| formula | symmetry | case | functional | remark | result | measured |
|---|---|---|---|---|---|---|
| ordered GaP0.25As0.75 | I-42m | - | GGA-PBE | - | theoretical Eg 0.5 eV | GaP0.25As0.75 (alloy, F-43m): band gap = 1.72 eV (film, photoluminescence) |
| MnAu2 | I4/mmm | at 15 GPa | GGA-PBEsol | - | magnetization M 1.3 Bohr magnetons per atom | MnAu2 (tetragonal, I4/mmm) at ambient pressure: saturation moment per atom = 1.16 μB (in a saturating field, field-induced ferromagnetic state, extrapolated to infinite field and 0 K, magnetization) |
| InAl3AsBi3 | Cm | (001) biaxial strain, ε = -2.4% | r²SCAN | - | maximum distance from Al to its first-shell neighbors 2.824 Å; strain component in the direction normal to (001) 2.019 % | - |
| ordered Rb0.5K0.5Br0.5I0.5 | P4/mmm | (001) biaxial strain, ε = +2.4% | revPBE+D3 | - | mh* (harmonic average over directions) 1.606 m_e; strain-induced change in total energy 3.972 meV/atom; average in-plane stress (tensile positive) 0.597 GPa | - |
| BaGdAuAl3 | Fddd | - | PBE+U | - | formation energy per atom -0.4 eV per atom | - |
| TiPtSi2 | Pmmm | -1.2% uniaxial strain along [010] | GGA-PBEsol | - | maximum distance from Si to its first-shell neighbors 2.837 Å; avg. transverse strain εT 0.644 % | - |
| K3NaSe2O6 | P-3 | - | GGA-PBEsol | - | mh* (harmonic average over directions) 2.019 m_e | - |
| cuprite Cu2O | - | uniaxial strain ∥ [110]: +2% | MACE-MPA-0 (machine-learned potential) | - | strain-induced change in total energy 0.367 meV/atom; σ (uniaxial, tension positive) 0.444 GPa | - |
| ordered Mg0.75Zn0.25S | P-6m2 | - | PBE+D4 | - | atomic volume 20 Å³ per atom | - |
| Li6MgF8 | Fm-3m | - | GGA-PBEsol | - | volumetric mass density 2.662 g/cm³; mean nearest-neighbor separation 1.994 Å; a 8.162 Å; avg. 1NN shell distance (F site) 2.028 Å | - |
| Ga3PAs2 | P3m1 | P = 6 GPa | GGA-PBE | - | atomic volume 21 Å³ per atom | - |
| ScYAlN3 | I4mm | - | DFT-LDA | - | theoretical Eg 0.4 eV | - |
| Sc3LaN | Pm-3m | - | GGA-PBEsol | doubtful: it includes the strain energy of another functional's geometry | formation energy per atom -0.7 eV per atom | - |
| ordered Sn0.25Si0.75C | P-43m | +1% biaxial strain parallel to (111), zero out-of-plane strain | GGA-PBEsol | - | mean nearest-neighbor separation 1.945 Å; shortest center-to-vertex distance in the Si coordination polyhedron 1.920 Å; maximum distance from Si to its first-shell neighbors 1.932 Å | - |
| HfWO5 | Pmn2_1 | (010) biaxial strain, ε = -1% | GGA-PBE | - | effective mass of electrons 0.82 m_e | - |
| Mo3Se5S | - | sheet, -0.75% biaxial strain in its plane | GGA-PBE | doubtful | ionization energy 5.5 eV | - |